Simulation summary

When HfSi5C5Sn (P3m1) is calculated with PBEsol, the volume is 13 Å³ per atom.
When Mg3HgS4 (Pm) (under an applied pressure of 4.5 GPa) is calculated with HSE06@PBE, the theoretical band gap is 3.0 eV.
When Na3InF6 (Fm-3m) is calculated with optB86b-vdW, the theoretical smallest direct gap is 4.949 eV.
We ran LDA on IrRu2HfO8 (P2/m) and found that its density of states within about 0.4 eV of the Fermi level is 0.546 states/eV per atom.
We ran PBE+D3(BJ) on 2H-WSe2 (P63/mmc) (at 6 GPa) and found that its lowest optical phonon at the zone centre (negative if imaginary) is 39.96 cm⁻¹.
We ran MACE-MPA-0+D3(BJ) (machine-learned potential) on Pd3Rb2Se4 (Fddd) (ε_biax = -0.75% in the (001) plane) and found that its volume is 26 Å³ per atom.
We ran optB88-vdW on ZrRu2N3 (I4/mmm) and found that its theoretical band gap is 0.0 eV.
We ran GW (G0W0@LDA) on LiCl (P6_3mc) (-0.8% uniaxial deformation along [0001]) and found that its theoretical band gap is 8.8 eV. In experiments on unstrained LiCl (NaCl structure, Fm-3m), the band gap is 9.5 eV (approximate value).
When rutile TiO2 (P4_2/mnm) (ε_biax = +1% in the (001) plane) is calculated with PBEsol, the mean electronic relative permittivity is 7.901 and the long-wavelength refractive index (mean over directions) is 2.811. As measured, unstrained TiO2 (P42/mnm) has an electronic permittivity of 6.34 (average over crystal directions). As measured, unstrained TiO2 (rutile, P42/mnm) has a refractive index of 2.9 (larger of the two principal indices).
We ran PBEsol on GeRuSi (F-43m) (remark: without LO-TO splitting) and found that its top optical phonon is 230 cm⁻¹.
We ran PBEsol on Ti2Co2NiSi4 (P3m1) (-1.5% biaxial strain in the (11-20) plane) and found that its volume is 13 Å³ per atom.
When 3C-SiC is calculated with GW (G0W0@PBEsol), the theoretical band gap is 2.2 eV. In experiments on SiC (F-43m), the band gap is 2.36 eV (3C, approximate).
We ran MACE-MPA-0 (machine-learned potential) on TaSbO5 (I4mm) (under an applied pressure of 20 GPa) and found that its volume is 16 Å³ per atom.
We ran AM05 on cubic CdS (F-43m) and found that its volume is 25 Å³ per atom. Experiment gives it a volume of 24.81 Å³/atom (diffraction).
We ran PET-MAD-S 1.6 (machine-learned potential) on GaBiPAs (Pmm2) (remark: without LO-TO splitting) and found that its top optical phonon is 291 cm⁻¹.
We ran optB88-vdW on Mo4S3Te5 (Cm) (-2.4% uniaxial deformation along [010]) and found that its hole mass (harmonic mean over directions) is 1.452 m_e.
When AlGaAsSb (Pmm2) is calculated with HSE06 (remark: doubtful: the step to a band edge, which was taken from another method's bands, may not hold here), the theoretical band gap is 0.8 eV.
We ran PBE+D3(BJ) on Cu4C2N3F3 (P-62m) and found that its energy of formation is 0.4 eV per atom.
When NbW2CN2 (Pm) is calculated with PBEsol, the volume is 11 Å³ per atom.
We ran PBEsol on Ga3V3N8 (Pm) and found that its hole mass (harmonic mean over directions) is 1.444 m_e.
We ran SevenNet-l3i5 (machine-learned potential) on PbHfSr2O6 (P4/m) and found that its energy of formation is -2.5 eV per atom.
When ScYO3 (P2/m) (ε_biax = +1% in the (001) plane) is calculated with PET-OMAD-S+D3(BJ) (machine-learned potential), the energy relative to the unstrained cell is 1.066 meV/atom and the mean in-plane stress, positive in tension is 1.441 GPa.
When BaSrHf2O6 (Fm-3m) is calculated with PBE, the lowest optical phonon at the zone centre (negative if imaginary) is -119.8 cm⁻¹.
We ran PET-OMAD-S+D3(BJ) (machine-learned potential) on a freestanding sheet of ZrS2 (-0.75% uniaxial strain along the shortest lattice vector) (remark: without LO-TO splitting) and found that its top optical phonon is 345 cm⁻¹.